Calculated properties

Sr2ZrTiO6 (P4mm)
functional: MACE-MPA-0 (machine-learned potential)
mean atomic volume: 13.8 Å³/atom

InKP2S7 (#5), -2.25% equibiaxial strain in (001)
functional: LDA
harmonic mean of the directional hole effective masses: 0.749 m0

tungstenite (WS2) (#194), +1.5% equibiaxial strain in (0001)
functional: rVV10
ε⊥ (normal to the (0001) plane): -0.658 %

CuIn (Pm-3m)
functional: PBE
ρ: 8.273 g/cm³
mean nearest-neighbor separation: 2.854 angstrom
lattice parameter along the a axis: 3.296 angstrom
mean distance d_avg of the 8 nearest atoms from the Cu site: 2.854 angstrom

Al2InP3 (#156), under 4 GPa
functional: PBE
lowest zone-center optical phonon frequency (negative if imaginary): 59.41 cm⁻¹
mean high-frequency relative permittivity: 8.751

ordered Sn0.25Ge0.75 (#160), +2% equibiaxial strain in (11-20)
functional: PBEsol
density of states N(E) averaged over approximately EF ± 0.2 eV: 0.079 states/eV per atom
E_strained − E_unstrained: 7.427 meV/atom
direction-averaged in-plane stress σip (positive for tension): 2.333 GPa

tulameenite (CuPt2Fe)
functional: PBE
remark: not the ground state
calculated band-gap energy: 0.00 eV

Mn2ZrTiO6 (R3)
functional: mBJ
remark: not the ground state
net spin moment: 1.00 μ_B/atom

CoAuSi2 (Pmn21)
functional: PW91
density of states N(E) averaged over approximately EF ± 0.2 eV: 0.374 states/eV per atom

Sn2SiGeO8 (#59)
functional: r2SCAN
CBM effective mass: 0.26 m0

wurtzite InAs (P63mc)
functional: MACE-MPA-0+D3(BJ) (machine-learned potential)
elastic constant C44: 19.37 GPa
polycrystalline Poisson's ratio ν (Hill average): 0.331
HV (empirical estimate): 3.326 GPa
vL (polycrystal): 3.985 km s⁻¹
transverse elastic wave velocity in the polycrystal: 2.005 km s⁻¹
Debye temperature derived from elastic moduli: 218.5 K
measured: InAs (F-43m): Poisson's ratio 0.282 (isotropic average of measured elastic constants), longitudinal speed of sound 4.2 km/s, transverse speed of sound 2.35 km/s; InAs (sphalerite, F-43m): microindentation hardness 3.24 GPa, Debye temperature 249 K (0 K)

ordered GaSe0.25S0.75, sheet, in-plane uniaxial ε = -0.8%, ⊥ shortest lattice translation
functional: r2SCAN+D3(BJ)
CBM effective mass: 0.30 m0

BiSbSTe2 (Cm), +1.6% biaxial strain in the (100) plane
functional: PET-OMat-S+D3(BJ) (machine-learned potential)
mean atomic volume: 30.1 Å³/atom

InAl2PAs2 (Imm2)
functional: PBE
formation energy from the elements: -0.43 eV atom⁻¹

HfSiO4 (Fmmm), -0.8% uniaxial strain along [010]
functional: r2SCAN
mean atomic volume: 23.3 Å³/atom
measured: unstrained HfSiO4 (I41/amd): volume 10.73 Å³/atom (diffraction)

TaSiC2 (#156), +2% equibiaxial strain in (0001)
functional: PBEsol
mean atomic volume: 12.5 Å³/atom